Measurements on Cl6 Rb2 Te1 (Fm-3m) find a refractive index of 1.867 (powder, at 589 nm, grain immersion in white light).
Q: What does PBEsol give for Cl6 Rb2 Te1 (space group I4/m, No. 87)?
A: The mean electronic relative permittivity is 3.380, the long-wavelength refractive index (mean over directions) is 1.838 and the birefringence (extraordinary less ordinary index) is -0.001.

Task: estimate the PBEsol result for Ca1 Ga1 La2 (space group P4mm, No. 99).
Answer: density of states within about 0.2 eV of the Fermi level 1.069 states/eV per atom, mean Fermi velocity 2.864 10⁵ m/s, shear modulus (Hill average) 17.76 GPa, Young's modulus (Hill average) 44.32 GPa, elastic constant C11 58.35 GPa and elastic constant C12 13.29 GPa

Q: What does GW (G₀W₀@PBEsol) give for Ba1 Na4 Sb2 (space group R-3m, No. 166) (on the lattice of Na4BaAs2)?
A: The computed smallest direct gap is 1.835 eV.

Q: What does r²SCAN give for BeHg3S4 (space group I-42m)?
A: The lowest optical phonon at the zone centre (negative if imaginary) is 27.54 cm⁻¹.

Q: What does r²SCAN give for Cu1 La1 Sb1 (space group I41md, No. 109) (on the lattice of LaPtSb)?
A: The density of states within about 0.2 eV of the Fermi level is 0.626 states/eV per atom, the Drude plasma energy (mean over directions) is 2.590 eV, the Drude plasma energy (in the basal plane) is 2.873 eV, the Drude plasma energy (along c) is 1.901 eV, the resistivity times mean free path, ρλ (mean over directions) is 24.46 10⁻¹⁶ Ω m² and the resistivity times mean free path, ρλ (in the basal plane) is 19.89 10⁻¹⁶ Ω m².

Q: What does MACE-MPA-0 (machine-learned potential) give for MoMnFeAl (space group P4mm) (+3.6% biaxial strain in the (100) plane)?
A: The volume is 13.3 Å³ per atom.

Q: What does optB88-vdW give for Cu1 Hf1 Zr4 (space group P4/mmm, No. 123)?
A: The computed band gap is 0.00 eV.

Q: What does r2SCAN+D4 give for Be1 Hg1 S3 Zn1 (space group Imm2, No. 44) (-1.5% biaxial strain in the (100) plane)?
A: The volume is 19.0 Å³ per atom.

Task: estimate the PBEsol result for Ni1 Si4 Ti1 (space group C2/m, No. 12).
Answer: computed band gap 0.00 eV

Task: estimate the HSE06 result for Ga3 P1 Sb2 (space group P3m1, No. 156).
Answer: volume 26.0 Å³ per atom

In the lab, unstrained ZnO (wurtzite, P63mc) shows a refractive index of 2.029 (one of two listed values).
Task: estimate the HSE06+BSE result for B1 ZnO (-1% uniaxial strain along [111]).
Answer: refractive index at 589 nm with excitons 2.208

Experiment gives V3Pd (Pm-3n) a volume of 14.07 Å³/atom (diffraction).
Q: What does SevenNet-l3i5 (machine-learned potential) give for V3Pd (space group Cmmm)?
A: The volume is 13.9 Å³ per atom.

Q: What does PBEsol give for Fe2 O5 (space group C2/m, No. 12) (on the lattice of Ru2O5)?
A: The density of states within about 0.2 eV of the Fermi level is 0.521 states/eV per atom, the spin polarisation near the Fermi level is 5.02 % and the largest spin moment on one atom is 2.112 μB.

Task: estimate the HSE12s result for ZrIrRhIn (space group I-4m2).
Answer: computed band gap 0.00 eV

Q: What does PBEsol give for As1 Zr1 (space group P63/mmc, No. 194) (started as NiAs type)?
A: The density is 6.807 g/cm³, the mean distance to the nearest neighbour is 2.730 Å, the lattice constant a is 3.758 Å, the lattice constant c is 6.628 Å and the shortest distance from Zr to another atom is 2.730 Å.

Measurements on Bi2Te3 (rhombohedral tetradymite, R-3m) at ambient pressure find a band gap of 0.15 eV (spectroscopy).
Task: estimate the HSE06+D3(BJ) result for rhombohedral Bi2Te3 (space group R-3m, No. 166) (at 3 GPa).
Answer: computed band gap 0.62 eV

Task: estimate the PET-OMat-S (machine-learned potential) result for Ge2 Pb1 Si8 Sn1 (space group P1, No. 1) (-1.2% biaxial strain in the (010) plane).
Answer: lowest optical phonon at the zone centre (negative if imaginary) 52.67 cm⁻¹

Q: What does PBEsol give for Ba2 Br6 Na1 Tl1 (space group R3, No. 146)?
A: The static dielectric constant is 7.7.

Q: What does M08-SO give for K2WO4 (space group Fd-3m)?
A: The computed band gap is 8.88 eV.

Q: What does PBEsol give for Nb1 W3 (space group P4/mmm, No. 123)?
A: The bulk modulus is 284 GPa.

Q: What does PET-OMAD-S+D3(BJ) (machine-learned potential) give for Cd1 Cu2 Se3 Sn1 Te1 (space group Cm, No. 8) (-0.5% biaxial strain in the (010) plane) (remark: without LO-TO splitting)?
A: The highest zone-center phonon is 231 cm⁻¹.

Task: estimate the PET-OMat-S (machine-learned potential) result for Al3 Ga1 In1 N5 (space group Imm2, No. 44).
Answer: shear modulus (Hill average) 99.35 GPa, Young's modulus (Hill average) 249.4 GPa, Poisson's ratio (Hill average) 0.255, Vickers hardness (empirical estimate) 15.00 GPa, longitudinal speed of sound in a polycrystal 8.009 km/s and transverse speed of sound in a polycrystal 4.592 km/s

When Ba1 O3 Zr1 (Pm-3m) is measured, the volume is 14.73 Å³/atom (diffraction).
Task: estimate the HSE06 result for Ba1 O3 Zr1 (space group I4/mcm, No. 140).
Answer: volume 14.7 Å³ per atom

Task: estimate the r²SCAN result for Ca4 Cl5 F3 (space group Pm, No. 6).
Answer: highest zone-centre vibration of the computed cell 360.1 cm⁻¹

In the lab, unstrained SiC (cubic, F-43m) shows a smallest direct gap of 6.0 eV (300 K).
Q: What does GFN1-xTB (tight binding) give for moissanite-6H (SiC) (-1% biaxial strain in the (10-10) plane)?
A: The computed smallest direct gap is 2.943 eV.

Task: estimate the r²SCAN result for Ag1 F6 Ga1 Sn1 (space group P3, No. 143) (-1.5% biaxial strain in the (0001) plane).
Answer: static dielectric constant 27.5

Task: estimate the r²SCAN result for Al3 Fe1 Ta1 Zr1 (space group R3m, No. 160).
Answer: formation energy -0.42 eV per atom

Q: What does LAK give for GaAl3As2BiSb (space group Cm) (remark: doubtful: it includes the strain energy of another functional's geometry)?
A: The formation energy is -0.26 eV per atom.

Q: What does r²SCAN give for Cd1 Li1 P1 Te4 (space group I-4, No. 82)?
A: The volume is 34.2 Å³ per atom.

Q: What does HSE06 give for Re3 Si4 (space group I4/mmm, No. 139)?
A: The formation energy is -0.34 eV per atom.

Q: What does HISS give for Ga7As4Sb3 (space group R3m) (at 8 GPa)?
A: The volume is 22.7 Å³ per atom.

Q: What does PBEsol give for Au2 Ba1 Cd1 Ga1 (space group I-4m2, No. 119)?
A: The volume is 23.8 Å³ per atom.